MEAM (force field) gives CoCu$_{2}$ [I4/mmm] (-1% (110) biaxial strain) a strain-induced change in total energy of 1.444 meV atom⁻¹ and an average in-plane stress (σ$_{xx}$ + σ$_{yy}$)/2 (tensile > 0) of -1.849 GPa. When unstrained K2SiF6 (Fm-3m) is measured, the optical gap is 9.6 eV (powder, 7.3 K, exciton peak in synchrotron VUV luminescence excitation spectrum). HSE06@PBE gives K$_{2}$SiF$_{6}$ [Fm-3m] (biaxially strained by +1% in the (111) plane, cell otherwise fixed) a calculated band gap of 10.33 eV. DFT-PBEsol predicts that NiCu2Al3 [Fmm2] has a volume of 14.0 Å3/atom. DFT-r2SCAN gives Sc$_{3}$BAl$_{2}$N$_{6}$ [Amm2] a theoretical density of 3.496 g cm⁻³, a nearest-neighbor distance averaged over all atoms of 1.850 Å, a lattice parameter a of 4.483 Å, a b lattice parameter of 3.349 Å, a lattice parameter c of 17.95 Å and an average distance from the B site to its 5 nearest neighbors of 1.967 Å. MS2 predicts that LaMoP$_{3}$ [Ama2] (under 1 GPa pressure) has a calculated band gap of 0.00 eV. WC gives L12 Pt$_{3}$Ag [Pm-3m] (+0.5% (110) biaxial strain) (remark: doubtful) a Fermi velocity averaged over the Fermi surface of 4.022 10⁵ m/s. PET-OMat-S (machine-learned potential) predicts that Ca$_{3}$AsSb [Pm-3m] (uniaxially strained by +2.4% along [110]) has a volume of 33.5 Å3/atom. HSE06@PBE gives ordered Zr$_{0.5}$Hf$_{0.5}$O$_{2}$ [P-4m2] (under 6 GPa pressure) a calculated band gap of 6.29 eV. DFT-PBEsol gives a two-dimensional crystal of WTe$_{2}$ (biaxially strained in plane by +1%) a density of states N(E) averaged over approximately E$_{F}$ ± 0.2 eV of 0.157 states/eV per atom, a strain-induced change in total energy of 2.985 meV atom⁻¹ and an average in-plane stress σ$_{2D}$ (+ tensile, − compressive) of 1.338 N/m. In the lab, HgS (F-43m) shows a C11 of 81.3 GPa (cubic), a C12 of 62.2 GPa (cubic) and a C44 of 26.4 GPa (cubic). DFT-r2SCAN predicts that β-HgS has a polycrystalline shear modulus in the Voigt-Reuss-Hill approximation of 13.93 GPa, a VRH Young's modulus of 38.69 GPa, an elastic constant C$_{11}$ of 67.10 GPa, an elastic constant C$_{12}$ of 53.04 GPa, an elastic constant C$_{44}$ of 21.97 GPa and a Hill-averaged Poisson ratio of 0.388. MACE-MPA-0 (machine-learned potential) predicts that vacancy-ordered double perovskite Rb2PtBr6 [Fm-3m] (on the lattice of Rb2SeBr6) has a longitudinal wave speed c$_{L}$ in a polycrystal of 2.138 km/s, a v$_{t}$ (polycrystal) of 1.198 km/s and a Debye temperature derived from elastic moduli of 120.3 K. DFT-r2SCAN predicts that RuWCN [P-6m2] has a density of states N(E) averaged over approximately E$_{F}$ ± 0.2 eV of 0.640 states/eV per atom.